rev-vdW-DF2 run on trigonal Ge2Au2Te5 [P-3m1], on the lattice of Ge2V2Te5 finished: mean distance to the closest neighbouring atom = 2.906 Å, average Au-site bond length (6 nearest neighbors) = 2.891 Å
r2SCAN run on rhombohedral GeBi2SeTe3 [R3m] finished: directionally averaged hole effective mass (harmonic mean) = 0.174 m_0
PBEsol run on Mo2S3Te, sheet, -1.5% biaxial strain in its plane finished: electron affinity (EA) = 3.91 eV
PBEsol run on T-CuLa2O4 [I4/mmm], +2.4% biaxial strain in the (110) plane finished: lattice parameter a = 3.761 Å, unit-cell edge length c = 13.36 Å, ρ = 7.130 g/cm3, mean distance to the closest neighbouring atom = 2.147 Å, shortest bond length from Cu to its first coordination sphere = 1.881 Å, largest Cu–ligand distance in the first coordination shell = 1.881 Å; vs measured: unstrained CuLa2O4 (Cmce): density 7.03 g/cm³ (single crystal, annealed in N2); unstrained CuLa2O4 (K2NiF4 type, I4/mmm): a = 3.79, c = 13.19 Å (oxygen excess delta, non-superconducting)
PBE+D3 run on rhombohedral InGa4N5 [R-3m], +1% biaxial strain in the (0001) plane finished: CBM effective mass = 0.22 m_0
PBE run on monoclinic Pt3NiSi4 [Pm], +1% biaxial strain in the (100) plane finished: calculated bandgap energy = 0.00 eV
PBE+D3(BJ) run on 4Hb-TaSe2 [P63/mmc], -2.4% biaxial strain in the (0001) plane finished: lattice parameter a = 3.345 Å, unit-cell edge length c = 24.79 Å, ρ = 9.372 g/cm3, mean distance to the closest neighbouring atom = 2.579 Å, shortest bond length from Ta to its first coordination sphere = 2.577 Å, largest Ta–ligand distance in the first coordination shell = 2.581 Å; vs measured: unstrained TaSe2 (P63/mmc): a = 3.455, c = 25.149 Å (diffraction); unstrained TaSe2 (α): density 8.6 g/cm³
PBEsol run on orthorhombic SnGaCu6 [Pmm2], -0.8% biaxial strain in the (001) plane finished: energy difference ΔE with respect to the unstrained lattice = 1.116 meV per atom, mean in-plane stress σ_∥ (positive = tensile) = -1.585 GPa